DFT results

compound  symmetry  functional  remark  formation energy from the elements [eV atom⁻¹]  experimental value
Au2Y  I4/mmm  r2SCAN+SOC  doubtful: it includes the strain energy of another functional's geometry  -0.94  formation enthalpy -253.8 kJ/mol (high-temperature direct synthesis calorimetry)
BaF6Os  R-3  AM05  doubtful: it includes the strain energy of another functional's geometry  -2.59  -
F8HgMg4Zn3  R-3m  DFT (PBEsol)  -  -2.37  -
Zr3CoAl3Sn2  P-62m  MACE-MPA-0 (machine-learned potential)  -  -0.49  -
AlAs3In4Sb2  Cm  DFT (PBEsol)  -  -0.16  -
CdSiSb2  I-42d  HSE06 hybrid DFT  -  0.00  -
GdGeSc  I4/mmm  PET-OMat-S (machine-learned potential)  -  -0.73  -
Pt4Ni4Ga  I4/mmm  DFT (PBEsol)  -  -0.24  -
YInSe2S  Cm  r2SCAN+D3(BJ)  -  -1.47  -
GeSi5  P2/c  optB88-vdW  doubtful: it includes the strain energy of another functional's geometry  0.02  -
CsAgTeS3  P21/c  r2SCAN meta-GGA  -  -0.55  -
SmCo2Ge2  I4/mmm  DFT (PBEsol)  -  -0.60  -